Simulation summary

BeSiP2 (space group I-42d) / r2SCAN / volume: 16.7 Å³/atom
RbB₄N₄ (space group P6̄m2, #187) / r2SCAN+rVV10 / energy of formation: -1.21 eV/atom
Ir₂P(111) surface (space group Fm3̄m, #225) / PBEsol / work function: 5.07 eV
ordered Sr₀.₅Ca₀.₅TaNbO₆ (space group P2/c, #13) / r2SCANh / volume: 12.9 Å³/atom
BaWNF5 (space group Cm) / HSE06 / volume: 15.7 Å³/atom
Ga₂BiTe₂ (space group R3m, #160) / HSE06+D3 / net moment: 0.00 μB/atom
ThLi₂P₂ (space group P3̄m1, #164), temperature: 300, grain: 50 / r2SCAN+rVV10 / lattice thermal conductivity in its best direction at 300 K by the Boltzmann equation in r2SCAN: 9.41 W/(m K) / mean lattice thermal conductivity with one isotope of each element at 300 K by the Boltzmann equation in r2SCAN: 8.41 W/(m K) / share of the heat-carrying phonons' scattering that is by four-phonon collisions at 300 K by the Boltzmann equation in r2SCAN: 4.0 % / free path beyond which half of the heat is carried at 300 K by the Boltzmann equation in r2SCAN: 71.0 nm / lattice thermal conductivity along a at 300 K by the Boltzmann equation in r2SCAN: 9.41 W/(m K) / lattice thermal conductivity along b at 300 K by the Boltzmann equation in r2SCAN: 9.41 W/(m K)
Cr₂Ga₃Y₃O₁₂ (space group Ia3̄d, #230) / r2SCAN (remark: the magnetic order is undecided) / largest atomic moment: 2.45 μB / magnetisation: 0.00 T / lead of parallel spins over the best other order: -1 meV per magnetic atom
Lu₂Si₂O₇ (space group C2/m, #12) / r2SCAN, at 300 K with vibrations / volume at 300 K with vibrations by r2SCAN: 12.61 Å³ per atom; vs experimental value: volume 12.51 Å³/atom (293 K, diffraction)
TaAg₃Te₄ (space group P4̄3m, #215), temperature: 900, bands: hse06, carriers: electrons, doping: 19 / r2SCAN's bands fitted to HSE06's (with spin-orbit coupling) / band gap of the bands used, in HSE06 with spin-orbit coupling: 1.76 eV
TiPtPdFeO₆ (space group Cccm, #66) / r2SCAN+U / calculated least direct gap: 0.57 eV
Ta₃Ag₅F₂₀ (space group Cmm2, #35) / HSE06 / calculated band gap: 3.57 eV